formula & space group & case & observed & theory & remark & result \\
\hline
AuPdZn & I4mm & (001) biaxial strain, ε = +2.25% & - & DFT-PBEsol & - & frequency of the lowest Γ-point optical mode (negative values denote imaginary frequencies) 104.2 1/cm \\
Sr3Zn & P4/mmm & - & - & r²SCAN+rVV10 & - & N(E) within ~0.2 eV of EF 0.921 states/eV per atom; ⟨vF⟩ 3.583 10⁵ m/s \\
Y2CuAl & Fm-3m & - & - & PET-OMat-S (machine-learned potential) & - & longitudinal sound speed in the polycrystalline material 4.539 km s⁻¹; aggregate shear-wave velocity VS 2.398 km s⁻¹; Debye temperature ΘD from the average sound velocity 281.7 K \\
Nb4CuAg & P4mm & - & - & HSEsol & - & atomic volume 16 Å3/atom \\
BrCl₄IRb₂Th & Cm & in the Cs₂ThCl₄IBr lattice & - & DFT-r2SCAN & without LO-TO splitting & highest Γ-point phonon frequency 282 1/cm \\
In4SiGe3O14 & P1 & - & - & MACE-MPA-0+D3(BJ) (machine-learned potential) & - & Debye temperature ΘD from the average sound velocity 430.1 K \\
ordered Hg₀.₈Zn₀.₂Se₀.₄Te₀.₆ & Imm2 & - & - & DFT-PBEsol & - & atomic volume 31 Å3/atom \\
C₂Cr₂Sr & I4/mmm & - & - & MACE-MPA-0 (machine-learned potential) & - & formation energy per atom 0.0 eV atom⁻¹ \\
BaO₆SnZr₂ & Imm2 & - & - & AM05 & - & theoretical band gap Eg 2.5 eV \\
H₂LaO₂Y & P4̄m2 & superlattice period 1 + 1 & - & r²SCAN+D3(BJ) & - & atomic volume 14 Å3/atom \\
ordered In₀.₇₅Al₀.₂₅P & Pmm2 & - & In0.75Al0.25P (alloy, P63mc): band gap 2.05 eV (nanostructure, 300 K, cathodoluminescence) & AM05 & - & theoretical band gap Eg 1.1 eV \\
ordered Cd₀.₂₅Zn₀.₇₅WO₄ & P2 & (100)-plane biaxial strain: +2%, cell clamped out of plane & - & DFT-r2SCAN & - & static dielectric constant 21 \\
Cl₂PtS₂ & C2/m & - & - & vdW-DF3-opt2 & - & atomic volume 21 Å3/atom \\
GeSiSn & C2/m & (100) biaxial strain, ε = -2.4% & - & rev-vdW-DF2 & - & N(E) within ~0.2 eV of EF 0.048 states/eV per atom \\
CuGaMn & P6₃/mmc & - & - & DFT-HSE06 & - & frequency of the lowest Γ-point optical mode (negative values denote imaginary frequencies) 81.23 1/cm \\
MgSc₂Se₄ spinel & - & - & - & DFT-HSE06 & - & frequency of the lowest Γ-point optical mode (negative values denote imaginary frequencies) 69.13 1/cm \\